DFT results

We ran SCAN on titanium (Ti) (#225) and found that its C44 is 72.08 GPa.
When copper indium aluminum oxide (Cu2InAlO4) (#164) is calculated with MACE-MPA-0 (machine-learned potential), the C44 is 23.80 GPa, the isotropic Poisson ratio (VRH) is 0.352, the isotropic aggregate VP is 5.763 km/s, the isotropic aggregate VS is 2.755 km/s and the Debye temperature from elastic wave velocities is 399.9 K.
We ran PET-OMat-S (machine-learned potential) on La2PN (#123) and found that its C44 is 40.71 GPa.
When Cu (Fm-3m) is calculated with GGA-PBE, the C44 is 77.72 GPa, the isotropic Poisson ratio (VRH) is 0.338, the isotropic aggregate VP is 4.830 km/s, the isotropic aggregate VS is 2.390 km/s and the Debye temperature from elastic wave velocities is 348.9 K. When it is measured, the C44 is 75.7 GPa (single crystal, 298 K), the Poisson's ratio is 0.35 (298 K), the longitudinal speed of sound is 5010 m/s (298 K, rolled), the transverse speed of sound is 2.26 km/s (293 K, isotropic solid) and the Debye temperature is 315 K (3-layer polytype, calorimetric, fitted where Cm = half of 3R).
We ran GGA-PBE on Ba2TiPbO6 (P4/mmm) and found that its C44 is 75.53 GPa.
We ran PET-OMat-S (machine-learned potential) on hafnium zirconium nitride (HfZr2N3) (#164) and found that its C44 is 161.9 GPa, its isotropic Poisson ratio (VRH) is 0.268, its isotropic aggregate VP is 6.685 km/s, its isotropic aggregate VS is 3.762 km/s and its Debye temperature from elastic wave velocities is 544.6 K.
When CoCu2Al (R-3m) is calculated with EAM (force field), the C44 is 21.25 GPa, the isotropic Poisson ratio (VRH) is 0.351, the isotropic aggregate VP is 4.206 km/s, the isotropic aggregate VS is 2.014 km/s and the Debye temperature from elastic wave velocities is 288.1 K.
When the Ti-Mg compound TiMg (#221) is calculated with GGA-PBEsol, the C44 is 78.71 GPa and the isotropic Poisson ratio (VRH) is 0.303.
We ran r²SCAN on B2 cesium iodide and found that its C44 is 6.62 GPa, its isotropic Poisson ratio (VRH) is 0.246, its isotropic aggregate VP is 2.250 km/s, its isotropic aggregate VS is 1.306 km/s and its Debye temperature from elastic wave velocities is 117.8 K. Measurements on it find a C44 of 6.29 GPa (CsCl type, single crystal, 298 K, adiabatic), a Poisson's ratio of 0.26 (CsCl type), a longitudinal speed of sound of 2.225 km/s (CsCl type, 286 K, Hill average from single-crystal constants, ultrasonic pulse), a transverse speed of sound of 1.276 km/s (CsCl type, 286 K, Hill average of single-crystal elastic constants, ultrasonic pulse) and a Debye temperature of 127 K (CsCl type, 298 K).
When indium gallium aluminum sulfide (In2GaAlS6) (#146) is calculated with MACE-MPA-0 (machine-learned potential), the C44 is 11.46 GPa, the isotropic Poisson ratio (VRH) is 0.390, the isotropic aggregate VP is 4.710 km/s, the isotropic aggregate VS is 1.998 km/s and the Debye temperature from elastic wave velocities is 246.4 K.
When the Y-Au compound YAu2 (#191) (under 3 GPa) is calculated with MACE-MPA-0 (machine-learned potential), the C44 is 22.49 GPa, the isotropic Poisson ratio (VRH) is 0.423, the isotropic aggregate VP is 3.264 km/s, the isotropic aggregate VS is 1.190 km/s and the Debye temperature from elastic wave velocities is 144.7 K.
When Ga2PSb (#156) is calculated with PET-OMAD-S (machine-learned potential), the C44 is 25.72 GPa, the isotropic Poisson ratio (VRH) is 0.280, the Vickers hardness (empirical model) is 4.749 GPa, the isotropic aggregate VP is 4.514 km/s, the isotropic aggregate VS is 2.497 km/s and the Debye temperature from elastic wave velocities is 287.0 K.
We ran GGA-PBEsol on skutterudite iron triantimonide (cell parameters taken from RhSb3) and found that its C44 is 35.23 GPa, its max. atomic spin moment ms is 1.018 μB, its isotropic Poisson ratio (VRH) is 0.228, its isotropic aggregate VP is 4.192 km/s, its isotropic aggregate VS is 2.489 km/s and its Debye temperature from elastic wave velocities is 281.7 K. In the lab, FeSb3 (skutterudite, Im-3) shows a Debye temperature of 245 K (film, from elastic constants, nuclear inelastic scattering).
When magnesium cadmium zinc oxide (MgCd2ZnO4) (#160) is calculated with SevenNet-0 (machine-learned potential), the C44 is 21.54 GPa, the isotropic Poisson ratio (VRH) is 0.378, the isotropic aggregate VP is 5.057 km/s, the isotropic aggregate VS is 2.238 km/s and the Debye temperature from elastic wave velocities is 307.6 K.
We ran SevenNet-l3i5 (machine-learned potential) on Al2GaB3N6 (#156) and found that its C44 is 94.22 GPa, its isotropic Poisson ratio (VRH) is 0.364, its Vickers hardness (empirical model) is 10.06 GPa, its isotropic aggregate VP is 8.914 km/s, its isotropic aggregate VS is 4.119 km/s and its Debye temperature from elastic wave velocities is 677.9 K.
We ran PET-OMat-S (machine-learned potential) on the Ru-Pt-Ni compound Ru2PtNi9 (#123) and found that its C44 is 122.4 GPa.
When rhombohedral copper scandium oxide is calculated with PET-MAD-S 1.6 (machine-learned potential), the C44 is 23.48 GPa, the isotropic Poisson ratio (VRH) is 0.342, the isotropic aggregate VP is 6.828 km/s, the isotropic aggregate VS is 3.349 km/s and the Debye temperature from elastic wave velocities is 479.9 K.
When gold (Au) (#225) is calculated with r2SCAN+rVV10, the C44 is 30.10 GPa, the isotropic Poisson ratio (VRH) is 0.440, the isotropic aggregate VP is 3.204 km/s, the isotropic aggregate VS is 1.048 km/s and the Debye temperature from elastic wave velocities is 137.1 K. In experiments on Au (Fm-3m), the C44 is 42 GPa (fcc, 298 K), the Poisson's ratio is 0.42, the longitudinal speed of sound is 3240 m/s (293 K, hard drawn), the transverse speed of sound is 1200 m/s (293 K, hard-drawn) and the Debye temperature is 162 K (fcc).
When titanium molybdenum nitride (TiMoN2) (#164) is calculated with PET-OMat-S (machine-learned potential), the C44 is 211.4 GPa, the isotropic Poisson ratio (VRH) is 0.246, the isotropic aggregate VP is 8.678 km/s, the isotropic aggregate VS is 5.034 km/s and the Debye temperature from elastic wave velocities is 774.1 K.
We ran PET-OMAD-S+D3(BJ) (machine-learned potential) on Zn3STe2 (#156) and found that its C44 is 21.80 GPa, its isotropic Poisson ratio (VRH) is 0.314, its isotropic aggregate VP is 4.126 km/s, its isotropic aggregate VS is 2.150 km/s and its Debye temperature from elastic wave velocities is 247.9 K.
When erbium cobalt silicide (ErCo4Si) (#187) is calculated with MACE-MPA-0 (machine-learned potential), the C44 is 70.69 GPa, the isotropic Poisson ratio (VRH) is 0.328, the isotropic aggregate VP is 5.246 km/s, the isotropic aggregate VS is 2.655 km/s and the Debye temperature from elastic wave velocities is 370.8 K.
We ran MACE-MPA-0 (machine-learned potential) on Sr2ZrOsO6 (P4/mmm) and found that its C44 is 54.54 GPa.
We ran PET-OMat-S (machine-learned potential) on W3TaCN3 (#156) and found that its C44 is 115.7 GPa, its isotropic Poisson ratio (VRH) is 0.297, its isotropic aggregate VP is 6.056 km/s, its isotropic aggregate VS is 3.252 km/s and its Debye temperature from elastic wave velocities is 492.0 K.
We ran PBE+D3(BJ) on zirconium silicon telluride (ZrSiTe) (#129) and found that its C44 is 67.68 GPa.